Computed values

| compound | space group | system | theory | remark | result | experiment |
|---|---|---|---|---|---|---|
| α-magnesium pyrovanadate | No. 14 | -1% uniaxial strain along [010] | DFT (r2SCAN) | - | volume per atom 11.6 A^3/atom | unstrained Mg2V2O7 (P21/c): volume = 11.74 Å³/atom (diffraction) |
| Ba3CoNb2O9 | P-3m1 | - | DFT (r2SCAN) | - | volume per atom 13.6 A^3/atom | - |
| H4CoO2Br2 | No. 12 | - | M08-SO | doubtful: the cells may differ in a second way, such as a distortion that only some of them made, so their differences needn't come from the stated change | calculated electronic band gap 6.76 eV | - |
| stannite-type Cu2CdGeTe4 | - | +1.2% biaxial strain in the (001) plane | B3LYP | - | calculated electronic band gap 0.89 eV | - |
| Ir7Ni | No. 225 | - | WC | - | calculated electronic band gap 0.00 eV | - |
| La2NiSb | No. 62 | -2% uniaxial strain along [001] | DFT (r2SCAN) | - | cell parameter a 8.320 Å; lattice constant b 4.619 Å; lattice constant c 11.51 Å; theoretical density 6.884 g/cm^3; nearest-neighbor distance averaged over all atoms 2.716 Å; shortest bond length from La to its first coordination sphere 2.651 Å | La2NiSb (Pnma): a = 8.256, b = 4.522, c = 11.955 Å (powder and single-crystal X-ray diffraction, on the paper's own axes) |
| C2CuN2Se2 | No. 12 | - | r2SCAN+D3(BJ) | - | ΔEf 0.44 eV/atom | - |
| Li2SiS3 | Cmc21 | - | PBEsol+D3(BJ) | doubtful: it includes the strain energy of another functional's geometry | ΔEf -1.16 eV/atom | - |
| Nb2V3Mo | No. 166 | - | r2SCAN+rVV10 | - | volume per atom 15.5 A^3/atom | - |
| W2TiS2Se4 | No. 156 | - | DFT (PBEsol) | doubtful: it includes the strain energy of another functional's geometry | ΔEf -0.80 eV/atom | - |
| Fe2Pt2Ni3 | No. 65 | +0.5% uniaxial strain along [100] | PBEsol+DMFT | - | long-time d-shell moment in the paramagnet (maximum over sites) 2.231 Bohr magnetons; max. instantaneous d moment 2.596 Bohr magnetons | - |
| CoV2Si2 | No. 127 | - | DFT (r2SCAN) | - | DOS within ~0.2 eV of EF 0.505 states/eV per atom; electron spin polarization in an energy window around EF 36.21 %; largest single-site spin moment (m_max) 0.828 Bohr magnetons | - |
| CSe2 | Pbcn | - | DFT (LDA) | doubtful | average electron effective mass 1.40 mₑ | - |
| Fe2BiSbO8 | No. 71 | - | DFT (r2SCAN) | - | DOS within ~0.4 eV of EF 0.318 states/eV per atom; largest single-site spin moment (m_max) 2.763 Bohr magnetons | - |
| ordered Ba0.5Ca0.5Te | No. 123 | - | DFT (r2SCAN) | - | ΔEf -1.93 eV/atom | - |
| ordered RbInAs0.75P0.25 | No. 1 | - | DFT (PBEsol) | - | average electron effective mass 0.19 mₑ | - |